With HSE06, we obtain for Mn4FeAl5 [P4/mmm] a theoretical electronic band gap of 0.00 eV.

Experimentally, bulk GeO2 (rutile, P42/mnm) has a band gap of 4.68 eV (10 K, optical absorption). Calculations on a (110) slab of β-cristobalite-type GeO₂ [I4̄2d, #122] (thickness t = 5.4 Å) with PBE0@PBE yield a theoretical electronic band gap of 5.05 eV.

With HSE06, we obtain for a (101̄0) slab of MgCu₃Zn₂ [P6₃/mmc, #194] (thickness t = 10.8 Å) a theoretical electronic band gap of 0.00 eV.

With MS1, we obtain for ordered SrGaTa₀.₅Nb₀.₅O₅ [P1̄, #2] a theoretical electronic band gap of 3.66 eV.